First-principles data

* Pb4Ge3Sn (space group Cm): MACE-MPA-0 (machine-learned potential) (remark: doubtful: it relaxed to a cell whose proportions differ from the given one's by over 8%) volume 31.8 Å³ per atom
* AuLuOSe (space group Cmme, orthorhombic): DFT-PBEsol volume 17.7 Å³ per atom
* Ta$_{2}$Ca$_{3}$O$_{8}$ (space group R-3m, rhombohedral): DFT-PBEsol volume 14.3 Å³ per atom
* IrRuBaGe$_{2}$ (space group I-4m2, tetragonal): hybrid DFT (HSE06) volume 20.8 Å³ per atom
* Ca$_{3}$SeC$_{3}$ (space group P-6m2, hexagonal): vdW-DF3-opt2 volume 18.6 Å³ per atom
* BiTeF (space group P6$_{3}$mc, hexagonal): DFT (LDA) volume 25.6 Å³ per atom
* ScGa2AlN4 (space group P3m1): OFR2 volume 11.9 Å³ per atom
* WIr (space group I41/amd): hybrid DFT (HSE06) volume 14.8 Å³ per atom; vs expt.: WIr (Pmma): volume = 14.78 Å³/atom (diffraction)
* GaCo$_{2}$Sr$_{2}$Ge (space group P4mm, tetragonal): SevenNet-l3i5 (machine-learned potential) volume 23.6 Å³ per atom
* InHBr (space group Immm, orthorhombic): DFT-PBEsol volume 26.1 Å³ per atom
* C15 Co$_{2}$Zr (space group Fd-3m, cubic): EAM (force field) volume 13.9 Å³ per atom; vs expt.: volume = 13.89 Å³/atom (diffraction)
* RuMnScSi$_{2}$ (space group I-4m2, tetragonal): hybrid DFT (HSE06) volume 15.4 Å³ per atom
* InAu$_{4}$Ag$_{2}$ (space group Cm, monoclinic): DFT (r2SCAN) volume 18.0 Å³ per atom
* YBiO2S (space group P3m1): DFT (r2SCAN) volume 17.5 Å³ per atom
* Al$_{2}$Ga$_{2}$PSb$_{2}$As (space group C2, monoclinic): PET-OMAD-S (machine-learned potential) volume 24.8 Å³ per atom
* InNdOSe$_{2}$ (space group P4/nmm, tetragonal): DFT (r2SCAN) volume 22.1 Å³ per atom
* Ca6ZrSe8 (space group Fm-3m): PET-MAD-S 1.6 (machine-learned potential) volume 27.3 Å³ per atom
* Al$_{2}$S$_{3}$ (space group I4$_{1}$md, tetragonal): DFT (r2SCAN) volume 23.9 Å³ per atom
* LaOH (space group F-43m, cubic): DFT (LDA) volume 14.5 Å³ per atom
* ordered ZrS$_{1.5}$Te$_{0.5}$ (space group P3m1, trigonal): DFT (LDA) volume 22.8 Å³ per atom
* TaWGeSi$_{3}$ (space group Cm, monoclinic): DFT (r2SCAN) volume 14.3 Å³ per atom
* Ga$_{2}$In$_{5}$P$_{3}$Sb$_{4}$ (space group R3m, rhombohedral): hybrid DFT (HSE06) volume 29.4 Å³ per atom
* WTa$_{2}$Si$_{6}$ (space group C222, orthorhombic): DFT-PBEsol volume 14.0 Å³ per atom
* InTlTe$_{2}$ (space group I-4m2, tetragonal): DFT-PBEsol volume 33.8 Å³ per atom; vs expt.: InTlTe2 (I4/mcm): volume = 32.28 Å³/atom (diffraction)